formula & symmetry & system & theory & remark & atomic volume [A^3/atom] & measured \\
\hline
MgSc6HfO12 & C2 & - & PBE & - & 14.2 & - \\
fcc Rh & - & under 3 GPa & PBEsol & - & 13.4 & Rh (Fm-3m) at ambient pressure: volume 13.75 Å³/atom (diffraction) \\
TaNbS5 & Pmm2, #25 & - & r2SCAN & - & 29.0 & - \\
WGeSi & Cm, #8 & biaxial ε∥ = +2%, (001) plane & PET-OMat-S (machine-learned potential) & - & 15.0 & - \\
GaAl2 & I4/mmm, #139 & under 7.5 GPa & MS2 & - & 15.3 & - \\
Ba2Ti2Fe2As4O & I4/mmm & - & PBE & doubtful & 20.0 & volume 20.16 Å³/atom (298 K, diffraction) \\
TiFe & Pm-3m & - & PBEsol & - & 12.5 & volume 13.18 Å³/atom (diffraction) \\
TaW & Cmmm & - & r2SCAN & - & 16.8 & - \\
Sr2CoTeO6 & I4/m, #87 & - & MACE-MPA-0 (machine-learned potential) & - & 13.2 & - \\
InCuGa2O4 & P-6m2, #187 & biaxial ε∥ = +0.8%, (10-10) plane & MACE-MPA-0+D3(BJ) (machine-learned potential) & - & 12.3 & - \\
Zr2VPd3Si3 & Amm2, #38 & - & PET-OMat-S (machine-learned potential) & - & 15.8 & - \\
Na2SnWO6 & R-3, #148 & biaxial ε∥ = +1.5%, (0001) plane & PBEsol & - & 12.0 & - \\
Ba2TiPbO6 & Amm2, #38 & - & r2SCAN & - & 14.6 & - \\
K4CdP2 & R-3m, #166 & - & LDA & - & 33.2 & - \\
NiAuSn8 & C222, #21 & biaxial ε∥ = +3%, (001) plane & PBE & - & 26.2 & - \\
BiP2 & P21/m, #11 & - & PBE+D3(BJ) & - & 21.5 & - \\